Simulation summary

crystal, symmetry, system, theory, result, experiment
monoclinic Ni7PdSi8, #8, -, DFT (PBEsol), formation energy -0.6 eV per atom, -
cubic Ba2O6TeZn, #225, -, HSE06@PBE, computed band gap 2.4 eV, "Ba2O6TeZn (12-layer polytype, R-3m): band gap 3.52 eV (powder, UV-visible absorption)"
TiS2, -, "sheet, on the lattice of TiSe2", HSEsol, ionization potential 6.4 eV, -
rhombohedral B2MgO6Sn, #148, in the MgB2TiO6 lattice, DFT-LDA, computed band gap 4.5 eV, -
orthorhombic Ba3HfO9Ti2, #25, "uniaxial [010] strain of +1.6%, laterally clamped", r2SCAN meta-GGA, mean electron effective mass 0.88 electron masses, -
orthorhombic Co5FeMnPt, #47, -, SevenNet-0 (machine-learned potential), shear modulus (Hill average) 46.49 GPa; Young's modulus (Hill average) 127.4 GPa, -
trigonal germanium diselenide (GeSe2), #154, -, HSE06 hybrid DFT, computed band gap 1.7 eV, GeSe2 (amorphous): optical gap 2.1 eV (298 K)
tetragonal CoO4Sb2, #135, -, DFT-LDA, largest spin moment on one atom 2.450 μB, ordered moment 3.73 μB (for Co)
SnGe3O8, P2, +1% uniaxial strain along [001], HSE06@PBE, computed smallest direct gap 3.275 eV, -
trigonal ordered Mg0.75Zn0.25O, #156, "(11-20) biaxial strain, ε = -3%", PBE+D4, mean electron effective mass 0.31 electron masses, -
trigonal ordered Ge0.5Si2Sn0.5C2, #156, "(10-10) biaxial strain, ε = +2%", GFN1-xTB (tight binding), "density of states within about 0.2 eV of the Fermi level 0.215 states/eV per atom; energy relative to the unstrained cell 10.74 meV/atom; mean in-plane stress, positive in tension 5.575 GPa", -
tetragonal Co4NiSn10, #139, -, SevenNet-l3i5 (machine-learned potential), volume 21 Å³ per atom, -